Computed values

InGa$_2$N$_3$ (space group Cc) / r²SCANh / ε(0): 10.6
AgInP$_4$S$_6$ (space group P3) / HSE / computed direct band gap: 2.58 eV
YTc$_4$Si (space group Cmcm) / r²SCAN+rVV10 / computed bandgap: 0.00 eV
LiCa$_4$Ga$_6$Al$_6$ (space group Im$\bar{3}$m) / r²SCAN / ρ: 3.67 g/cm³ / decomposition energy (negative if stable): 138 meV per atom / atomization energy per atom: 3.14 eV atom⁻¹ / DOS(E$_F$): 0.49 per eV per atom
CuZnO$_2$ (space group P4$_2$/mmc), temperature: 300 / HSE (remark: without scattering by spins) / BTE-calculated κ$_{latt}$ in the direction of easiest heat flow at room temperature (DFT-HSE06): 41.77 W/(m K) / HSE06-BTE average κ$_{lat}$ at room temperature with no isotope scattering: 35.35 W/(m K) / lattice thermal conductivity along the a axis at room temperature from the Boltzmann transport equation with HSE06: 41.77 W/(m K) / HSE06-BTE κ$_l$ ∥ b at room temperature: 41.77 W/(m K) / κ$_L$ along c at room temperature (HSE06, phonon BTE): 16.73 W/(m K)
La$_6$BiO$_{12}$ (space group R$\bar{3}$) / Meep, on r²SCAN / wire-grid polarizer extinction ratio at 248 nm: 1.4 dB / WGP transmission T (λ = 248 nm): 95 %
LiCa$_3$Ni$_8$O$_{16}$ (space group P1) / r²SCAN / formation enthalpy: -1.61 eV atom⁻¹
Bi$_2$SnS$_4$ (space group Pnma), (100)-oriented surface / r²SCAN / surface energy γ: 0.17 J m⁻²
half-Heusler ZrPdSn / a model fitted to full electron-phonon transport (PBEsol, on bands fitted to HSE06's, with spin-orbit coupling) / peak directionally averaged thermoelectric power factor for holes, predicted by a model fit to full matrix elements: 36 μW/(cm K²)
Tl$_2$AlGe$_3$SiBO$_{12}$ (space group I$\bar{4}$) / r²SCAN / net magnetization: 0.00 μB per atom
LiCdGa3As4 (space group P-43m) / r²SCAN+rVV10 / computed direct band gap: 0.34 eV
Hg$_2$SnS$_4$ (space group I$\bar{4}$2m) / HSE / computed bandgap: 1.70 eV
In5S7 (space group C2/m), (101) surface / r²SCAN / vacuum work function: 5.08 eV
NdInO$_3$ (neodymium indate) (space group P6$_3$cm), (11$\bar{2}$0)-oriented surface / r²SCAN+rVV10 (remark: 4f levels left out) / IP: 5.80 eV
Lu3Se2S2 (space group Cmmm) / r²SCAN+rVV10 / net magnetization: 0.00 μB per atom
MgZn$_3$Si$_4$P$_8$ (space group P$\bar{4}$), carriers: holes, per-atom: 0.1 / r²SCAN / r2SCAN superconducting transition temperature at a doping of 0.1 holes per atom: 9.9 K / anisotropic T$_c$ at a doping of 0.1 holes per atom (r2SCAN): 10.9 K / λ (r2SCAN, 0.1 holes/atom): 0.77 / ω$_{log}$ (r2SCAN, 0.1 holes/atom): 21.3 meV
CuBe$_2$O$_2$F (space group R$\bar{3}$m), temperature: 300, grain: 20 / r²SCAN+U / maximum directional κ$_L$ at room temperature from the r2SCAN+U phonon Boltzmann transport equation: 88.04 W/(m K) / orientation-averaged κ$_{ph}$ at room temperature with all elements monoisotopic (Boltzmann transport, r2SCAN with a Hubbard U correction): 80.61 W/(m K) / four-phonon contribution to the total scattering rate of heat-carrying phonons at room temperature (BTE, r2SCAN+U): 12.4 % / Λ$_{50}$ (r2SCAN+U phonon BTE, 300 K): 43.4 nm / r2SCAN+U phonon thermal conductivity in the a direction at room temperature from Boltzmann transport theory: 88.04 W/(m K) / r2SCAN+U phonon thermal conductivity in the b direction at room temperature from the Boltzmann transport equation: 88.04 W/(m K)
Ge$_2$OsTe$_2$ (space group P2$_1$/c), temperature: 300 / r²SCAN+rVV10 / lattice thermal conductivity along [001] at room temperature obtained by solving the BTE with r2SCAN force constants: 10.84 W/(m K)
HgCdAsP$_3$ (space group C2) / r²SCAN+rVV10 / ρ: 5.88 g/cm³ / decomposition energy (negative if stable): 41 meV per atom / atomization energy per atom: 2.69 eV atom⁻¹
SrLa$_2$O$_4$ (space group Pnma) / r²SCAN / cell volume per atom: 16.7 Å³/atom
2H-LiTaS2 (space group P63/mmc), temperature: 300 / HSE / BTE-calculated κ$_{latt}$ in the direction of easiest heat flow at room temperature (DFT-HSE06): 18.72 W/(m K) / HSE06-BTE average κ$_{lat}$ at room temperature with no isotope scattering: 13.33 W/(m K) / HSE06-BTE ratio of four-phonon to total scattering for heat-conducting modes at room temperature: 7.0 % / Λ$_{50}$ at room temperature (phonon BTE, HSE06): 51.5 nm / lattice thermal conductivity along the a axis at room temperature from the Boltzmann transport equation with HSE06: 18.72 W/(m K) / HSE06-BTE κ$_l$ ∥ b at room temperature: 18.72 W/(m K)
zircon-type scandium vanadate (space group I4$_1$/amd), element: V / harmonic phonons in HSE06 (as a correction to r²SCAN's) / HSE06 frequency of the softest zone-centre optic mode (negative when imaginary): 117 cm-1 / highest Γ-point phonon frequency without LO-TO splitting (HSE06): 963 cm-1 / wavenumber of the softest cell-doubling phonon with the HSE06 hybrid functional (negative when imaginary): 78 cm-1 / minimum phonon frequency ω$_{min}$ from the HSE06 hybrid functional (negative if imaginary, otherwise 0): 0 cm-1 / maximum phonon frequency (HSE06): 1005 cm-1 / mean phonon wavenumber at the HSE06 level: 405 cm-1; vs observed: highest zone-centre phonon 914.2 cm⁻¹ (powder, Raman)
Ga3AlN4 (space group P-43m) / HSE / computed direct band gap: 3.63 eV / computed SOC-corrected band gap: 3.63 eV / ρ: 5.45 g/cm³ / decomposition energy (negative if stable): 15 meV per atom; vs observed: Al0.25Ga0.75N (alloy): optical gap 4.2 eV (film, nanostructure, 10 K, approximate absorption edge, waveguide layer in GaN quantum dot heterostructure, photoluminescence excitation); Ga3AlN4 (alloy, P63mc): band gap 3.95 eV (film, 106 nm, 300 K, spectroscopic ellipsometry)
Re$_3$H (space group P$\bar{3}$m1) / r²SCAN / shear modulus G: 201 GPa / Young's modulus E: 510 GPa
Ni$_9$In$_6$Ga$_2$Sn (space group P6/mmm) / phonons alone in r²SCAN, at 300 K / electronic mean free path ℓ at room temperature calculated with r²SCAN: 17.6 nm
Pt$_2$S$_5$ (space group Pmmm) / r²SCAN+rVV10 / bulk modulus B: 72 GPa
NaSi2 (space group P-3m1) / r²SCAN / shear modulus G: 25 GPa / Young's modulus E: 63 GPa
Mg$_2$NiO$_3$ (space group Immm), temperature: 300, grain: 20 / Boltzmann equation in r²SCAN+U / r2SCAN+U BTE mode-averaged phonon linewidth normalized by frequency at room temperature: 0.91 % / relative contribution of phonon coherences to the lattice thermal conductivity at room temperature (BTE, r2SCAN+U): 1.20 %
Bi$_{12}$WMo$_3$Te$_2$O$_{36}$ (space group P1) / r²SCAN / cell volume per atom: 13.6 Å³/atom
ThMo$_6$Te$_3$Se$_5$ (space group R3) / r²SCAN+rVV10 / formation enthalpy: -0.69 eV atom⁻¹
MgCoO$_2$ (space group P3m1) / r²SCAN / cell volume per atom: 11.1 Å³/atom
ErRu2Si2 (space group I4/mmm) / Meep, on r²SCAN / wire-grid polarizer extinction ratio at 365 nm: 22.1 dB / WGP transmission T (λ = 365 nm): 66 %